{"formula": "K3SmAs2S8", "sg": "C2/c", "xc": "AM05", "lattice constant a [Å]": 10.482, "lattice constant b [Å]": 19.315, "lattice constant c [Å]": 9.092, "cell angle β [degrees]": 118.36}
{"formula": "NbAu2", "sg": "P6/mmm", "xc": "r²SCAN-L", "lattice constant a [Å]": 4.696, "lattice constant c [Å]": 2.760, "measured": "a = 4.61, c = 2.72 Å (diffraction)"}
{"formula": "hexagonal Fe2(SeO3)3", "sg": "P63/m", "xc": "RPBE", "lattice constant a [Å]": 8.383, "lattice constant c [Å]": 7.629, "measured": "a = 7.872, c = 7.326 Å (293 K, diffraction)"}
{"formula": "tetragonal CeCoIn5", "sg": "P4/mmm", "xc": "r²SCANh", "lattice constant a [Å]": 4.674, "lattice constant c [Å]": 7.502, "measured": "a = 4.62, c = 7.56 Å (powder X-ray diffraction)"}
{"formula": "monoclinic KEuGeS4", "sg": "P21", "xc": "PBE", "lattice constant a [Å]": 6.741, "lattice constant b [Å]": 6.735, "lattice constant c [Å]": 8.822, "cell angle β [degrees]": 107.13}
{"formula": "rock-salt NbC", "sg": "Fm-3m", "xc": "HSE06", "lattice constant a [Å]": 4.452, "measured": "a = 4.477 Å (rock salt)"}
{"formula": "AlB2-type ZrB2", "xc": "LDA", "lattice constant a [Å]": 3.133, "lattice constant c [Å]": 3.488, "measured": "a = 3.167, c = 3.529 Å"}
{"formula": "AgIO3", "sg": "Pca21", "xc": "PBE", "lattice constant a [Å]": 15.142, "lattice constant b [Å]": 7.673, "lattice constant c [Å]": 5.793, "measured": "a = 15.17, b = 7.265, c = 5.786 Å (diffraction, on the paper's own axes)"}